DFT (PBEsol) gives tetragonal HfPd5Al4 intermetallic (No. 123) an incompressibility of 169 GPa.
As measured, TiCr2 (P63/mmc) at ambient pressure has a volume of 14.05 Å³/atom (diffraction). r2SCAN+rVV10 predicts that C14 TiCr2 (under 3 GPa pressure) has a volume per atom of 13.0 Å^3/atom.
DFT (r2SCAN) predicts that Ca6Si2NF (Fm-3m) has a reciprocal of the direction-averaged inverse hole effective mass of 0.109 m_0.
hybrid DFT (HSE06) predicts that monoclinic CrSeBr (No. 12) (120° spiral spin structure) has a net spin moment of 0.00 μ_B/atom.
hybrid DFT (HSE06) predicts that orthorhombic potassium neptunium telluride KNp2Te6 (No. 71) ((001) biaxial strain, ε∥ = +3%, ε⊥ = 0) (remark: doubtful: the k-points may have missed a band edge, or a crossing of bands) has a spin polarisation in the vicinity of the Fermi level of 75.85 % and a maximum atom-resolved spin moment of 3.612 μB.
SevenNet-l3i5 (machine-learned potential) predicts that orthorhombic Y2Fe2In intermetallic (No. 65) (-1.6% equibiaxial strain in (010)) has a volume per atom of 20.9 Å^3/atom.
HSE06+D3(BJ) predicts that monoclinic TaSn2S2Se4 (No. 12) ([010]–[100] shear strain: +1.5%) has a density of states within about 0.2 eV of the Fermi energy of 0.106 states/eV per atom.
LMBJ predicts that YScAl2N4 (I-4m2) has a calculated min. direct gap of 1.984 eV.
PET-MAD-S 1.6 (machine-learned potential) gives orthorhombic potassium lanthanum phosphide KLaP (No. 44) (under 6 GPa pressure) a volume per atom of 25.6 Å^3/atom.
PET-OMat-S (machine-learned potential) gives orthorhombic ScPtNiCu intermetallic (No. 47) a polycrystalline shear modulus in the Voigt-Reuss-Hill approximation of 66.84 GPa, a Young's modulus (Voigt–Reuss–Hill average) of 174.8 GPa, a Poisson's ratio (Hill) of 0.308, a longitudinal sound velocity vl (polycrystalline) of 4.777 km s⁻¹, a S-wave velocity of the polycrystalline material of 2.517 km s⁻¹ and a Debye temperature (elastic) of 345.6 K.
DFT (r2SCAN) gives monoclinic CoFePdNi intermetallic (No. 10) (remark: doubtful: the cell isn't fully relaxed) an incompressibility of 181 GPa.
hybrid DFT (HSE06) gives Bi2SbSe4 (Imma) a lowest zone-center optical phonon frequency (negative if imaginary) of -104.6 cm⁻¹.
hybrid DFT (HSE06) gives tetragonal potassium niobium oxide KNbO3 (No. 99) ([110]–[001] shear strain: +3.6%) an average distance from each atom to its closest neighbor of 2.044 Å, a minimum first-shell distance around O of 1.826 Å and a longest O–X distance (X = first-shell neighbor) of 2.071 Å.
DFT (PBEsol) gives Fe6PtPdNi2 (P4mm) (-1.5% biaxial strain in the (001) plane) a strain perpendicular to the (001) plane of 2.022 %.
Experimentally, ZnS (phase not stated) has a band gap of 3.66 eV (300 K, direct). SCAN+rVV10 gives 10H-ZnS (P63mc) a calculated band gap of 2.54 eV.
PET-OMat-S (machine-learned potential) gives monoclinic Co2Pt3Ni3 intermetallic (No. 6) a volume per atom of 12.8 Å^3/atom.
DFT (PBEsol) predicts that monoclinic K7Ag5Sb4O16 (No. 3) has an effective mass of electrons of 0.51 m_0.
DFT (r2SCAN) predicts that orthorhombic barium titanium oxide BaTiO3 (No. 38) ([001]–[010] shear strain: +5.4%) has an E_strained − E_unstrained of 2.378 meV per atom and a shear stress component of 0.945 GPa.
r2SCAN+D3(BJ) gives ZrNb2ReS8 (P3m1) a volume per atom of 19.7 Å^3/atom.
hybrid DFT (HSE06) gives Pb2CdSnS4 (R3m) (on the lattice of Pb2CdSnSe4) an average distance from each atom to its closest neighbor of 2.793 Å and an average distance from the S site to its 6 nearest neighbors of 3.026 Å.
optB86b-vdW predicts that hexagonal uranium palladium germanide UPdGe (No. 189) has a density of states within about 0.2 eV of the Fermi energy of 1.922 states/eV per atom, a spin polarisation in the vicinity of the Fermi level of 72.70 % and a maximum atom-resolved spin moment of 2.221 μB.
DFT (r2SCAN) predicts that AlPS2Se2 (P1) has a reciprocal of the direction-averaged inverse hole effective mass of 0.955 m_0, a polycrystalline shear modulus in the Voigt-Reuss-Hill approximation of 16.28 GPa, a Young's modulus (Voigt–Reuss–Hill average) of 39.91 GPa, a Poisson's ratio (Hill) of 0.226 and a longitudinal sound velocity vl (polycrystalline) of 3.839 km s⁻¹.
DFT-LDA gives Ba2AgPd3Al4 (P-4m2) a calculated band gap of 0.00 eV.
DFT (r2SCAN) predicts that tetragonal PbHg2SeTe2 (No. 139) has a density of states within about 0.2 eV of the Fermi energy of 0.409 states/eV per atom.